At the PBE0@PBE level, a CsCl-type potassium iodide(110) slab (film thickness 6.1 Å) shows a calculated Eg^dir of 4.757 eV. Experiment gives bulk KI (rocksalt, Fm-3m) a band gap of 6.0 eV.
At the GGA-PBEsol level, a neutral Sc vacancy in YScInN3 (P3m1) (24-atom host supercell) shows a mean outward NN displacement Δr around the defect of 0.150 Å and a maximum host-atom displacement of 0.162 Å.
According to PBE+D3(BJ), substitutional C on the N site in Cu2NF (P-4m2) (C doping level: 25%) has a density of states within about 0.4 eV of the Fermi energy of 0.334 states/eV per atom.
According to GGA-PBE, a body-centered cubic molybdenum(001) slab (film thickness 7.8 Å) has a density of states within about 0.2 eV of the Fermi energy of 1.383 states/eV per atom.
At the PET-MAD-S 1.6 (machine-learned potential) level, I substituting for Te (3-fold site) in GeBi2Te4 (R-3m) (1 in 16) (remark: doubtful: it includes the strain energy of another functional's geometry) shows a substitution energy of -0.23 eV.
At the GGA-PBEsol level, ferroelectric lithium tantalate shows a calculated energy band gap of 3.75 eV. When it is measured, the optical gap is 4.64 eV (single crystal, optical absorption).
According to MACE-MPA-0 (machine-learned potential), W2TiVO8 (Cmmm) (remark: doubtful: it relaxed to a cell whose proportions differ from the given one's by over 8%) has a mean atomic volume of 11.5 Å3/atom.
According to GGA-PBEsol, a Sn2Ge4Se3Te3(010) slab (Cm) (film thickness 12.5 Å) has a mean nearest-neighbor separation of 2.689 Å, a slab thickness d between the centres of the outermost atoms of 10.57 Å and a closest atom–atom distance of 2.563 Å.
According to PBEsol+D3(BJ), a two-dimensional structure of Sb2Te3 (antimony telluride) (R-3m) (2-layer slab) has an E_vac − E_CBM of 4.13 eV.
At the LDA level, a sheet of PbI2 shows a calculated energy band gap of 2.38 eV.
At the LAK level, a rh-indium oxide(0001) slab (film thickness 4.9 Å) shows a VBM depth below vacuum of 5.75 eV. Experiment gives In2O3 (Ia-3) an ionisation energy of 8.15 eV.
According to GGA-PBE, a tetragonal zirconium trialuminide(100) slab (film thickness 4.0 Å) has a workfunction of 3.62 eV. In experiments on ZrAl3 (phase not stated), the work function is 3.31 eV (1400 K, approximate).
At the r²SCAN level, substitutional As on the Te site (site 1 of 3) in a sheet of Hf2ZrSe3Te3 (As doping level: 16.7%) shows a density of states within about 0.4 eV of the Fermi energy of 0.154 states/eV per atom.
According to GGA-PBEsol, VN (vanadium nitride) (P63/mmc) has a density of states within about 0.4 eV of the Fermi energy of 0.470 states/eV per atom.
According to GGA-PBEsol, Nb substituting for Zr (4-fold site) in Zr3GeO8 (I-42m) (1 in 6) (remark: doubtful: it includes the strain energy of another functional's geometry) has a substitution energy of 3.41 eV.
According to MACE-MPA-0 (machine-learned potential), substitutional Sn on the Ga site (4-fold site) in RbGa3 (F222) (1-in-18 replacement) has a substitution energy of 0.08 eV.
At the LDA level, a two-dimensional structure of GeSb2SeTe3 (R3m) (1-layer) (remark: doubtful) shows an E_vac − E_CBM of 4.45 eV.
At the GGA-PBEsol level, W substituting for Ti in ZrTiSi4 (F222) (16.7% W) shows a density of states within about 0.4 eV of the Fermi energy of 0.318 states/eV per atom.
According to GGA-PBE, a neutral Ga vacancy (site 2 of 2) in LaBiGa2O6 (R3) (30-atom host supercell) (remark: doubtful) has a total spin moment ms of the cell of 0.250 μB and a largest atomic spin magnetic moment of 0.050 μB.
At the HSE06@PBE level, a (001)-oriented surface of Li2PtF6 (lithium hexafluoroplatinate(IV)) (P42/mnm) (film thickness 13.7 Å) shows a calculated Eg^dir of 4.630 eV.
According to LDA, zinc-blende InP (F-43m) has a length of lattice vector a of 5.834 Å. As measured, it has a = 5.86 Å (zinc blende, powder XRD).
At the SevenNet-l3i5 (machine-learned potential) level, a neutral O vacancy (site 1 of 3) in BaSrRu2O6 (Imm2) (30-atom cell, from the pure elements) shows a ΔEf of 2.99 eV.
At the rVV10 level, a sheet of FePTe3 shows an E_vac − E_CBM of 4.82 eV.
At the GGA-PBEsol level, PtPd3Ni2Si3 (Amm2) shows a bulk modulus of 211 GPa.